First-principles data

Formula; Symmetry; Case; Functional; Remark; ΔE_f [eV/atom]; measured
tetragonal Hf4MnFeIr2; P4/mmm; superlattice period 1 + 1; PBEsol; -; -0.66; -
hexagonal BiSeI (bismuth selenide iodide); P63mc; -; LDA; -; -0.66; BiSeI (Pnma): formation enthalpy -102.7 kJ/mol (powder, 298 K, EMF of concentration cells)
CuAl2-type dimolybdenum boride; -; -; HSE06; -; -0.34; formation enthalpy -106.8 kJ/mol (tetragonal)
Zr2HfTiSi4; P21; 2 + 2 superlattice; rev-vdW-DF2; doubtful: it includes the strain energy of another functional's geometry; -0.85; -
MgIr2CoC; P4/mmm; -; MACE-MPA-0 (machine-learned potential); -; -0.08; -
orthorhombic ScHf2P; Cmcm; -; PBEsol; -; -0.81; -
cubic FeCo2Zn; Fm-3m; -; PBEsol; -; -0.04; -
monoclinic NbMoAs4; P2/m; superlattice period 1 + 1; MACE-MPA-0 (machine-learned potential); -; -0.41; -
monoclinic Co2V2Se3S3; Pm; superlattice period 1 + 1; MACE-MPA-0 (machine-learned potential); -; -0.58; -
tetragonal MoIr2Ga; P4/mmm; -; MS-B86bl; doubtful: it includes the strain energy of another functional's geometry; -0.40; -
tetragonal Hf2Zr2MnFe3; P4mm; superlattice period 2 + 2; BEEF-vdW; doubtful: it includes the strain energy of another functional's geometry; -0.23; -
orthorhombic TiWRu6Al4; Pmmm; superlattice period 1 + 1; r²SCAN; -; -0.70; -
EuGe2-type barium silicide; -; -; r²SCAN; -; -0.42; BaSi2 (Pnma): formation enthalpy -36.6 kcal/mol (298 K)
orthorhombic MnFeCo6Ga4; Cmmm; superlattice period 2 + 2; PBEsol; -; -0.23; -
monoclinic BaSrAg4Al2; C2/m; superlattice period 2 + 2; mBEEF; doubtful: it includes the strain energy of another functional's geometry; -0.30; -
tetragonal PbZr3; I4/mmm; -; r²SCAN; -; -0.22; -
tetragonal Nb2MoCu; P4/mmm; -; r²SCAN; -; 0.01; -
monoclinic PdCuSe4; P2/m; -; PBEsol; -; -0.20; -
hexagonal YSiGe; P6/mmm; superlattice period 1 + 1; LDA; -; -0.59; -
tetragonal Mg2Ag2AsP; P4mm; superlattice period 1 + 1; r²SCAN+D3(BJ); -; -0.36; -
rhombohedral SmScAs2; R-3m; -; PET-OMat-S (machine-learned potential); -; -1.42; -
cubic CaLaGa4; F-43m; -; PBEsol; -; -0.54; -
orthorhombic YGe3; Cmcm; -; PBEsol; -; -0.54; -
tetragonal TaNb2WGa2; P4mm; superlattice period 1 + 1; PBEsol+SOC; doubtful: it includes the strain energy of another functional's geometry; -0.12; -
tetragonal Ti4Fe3Ir; P4/mmm; -; PBEsol; -; -0.57; -
K2Na2PoTe; P4mm; 1 + 1 superlattice; r²SCAN-L; -; -1.09; -
HfTiGe; P4/mbm; 1 + 1 superlattice; PET-OMat-S (machine-learned potential); -; -0.58; -
tetragonal Al3BiTe2; I4/mmm; -; SCAN; doubtful: it includes the strain energy of another functional's geometry; -0.10; -
triclinic Ni4AlGaSi2Ge4; P1; superlattice period 1 + 1; PBEsol; -; -0.36; -
orthorhombic BeCu2SiS4; Amm2; -; PET-MAD-S 1.6 (machine-learned potential); -; -0.68; -
triclinic Pd6CuAuIn2; P-1; superlattice period 2 + 2; PBEsol; -; -0.36; -
Ni2SnTe2; -; freestanding sheet; LDA; doubtful: it includes the strain energy of another functional's geometry; -0.25; -